At the rev-vdW-DF2 level, fluorite-type cobalt disilicide (Fm-3m) (+0.8% biaxial strain in the (001) plane) (remark: without LO-TO splitting) shows a highest zone-center phonon frequency of 335 cm⁻¹.
At the SevenNet-0+D3(BJ) (machine-learned potential) level, a sheet of MoS2 (remark: without LO-TO splitting) shows a highest zone-center phonon frequency of 429 cm⁻¹.
According to DFT (r2SCAN), tetragonal TiTaRu2 (P4/mmm) (at 8 GPa) (remark: without LO-TO splitting) has a highest zone-center phonon frequency of 289 cm⁻¹.
At the MACE-MPA-0 (machine-learned potential) level, Co2PtCuAl2 (P-4m2) (remark: without LO-TO splitting) shows a highest zone-center phonon frequency of 370 cm⁻¹.
According to MACE-MPA-0 (machine-learned potential), rhombohedral Bi2MnAlO6 (R3) (remark: without LO-TO splitting) has a highest zone-center phonon frequency of 568 cm⁻¹.
According to DFT-PBEsol, orthorhombic HfSnO4 (Cmmm) (-0.75% biaxial strain in the (001) plane) (remark: without LO-TO splitting) has a highest zone-center phonon frequency of 775 cm⁻¹.
At the DFT-PBEsol level, ilmenite-type lithium niobate (R-3) (remark: without LO-TO splitting) shows a highest zone-center phonon frequency of 774 cm⁻¹. In the lab, it shows a highest zone-centre phonon of 738 cm⁻¹ (powder, Raman scattering).
At the PET-OMat-S (machine-learned potential) level, tetragonal ordered Cd0.2Zn0.8O (I-4m2) (remark: without LO-TO splitting) shows a highest zone-center phonon frequency of 507 cm⁻¹.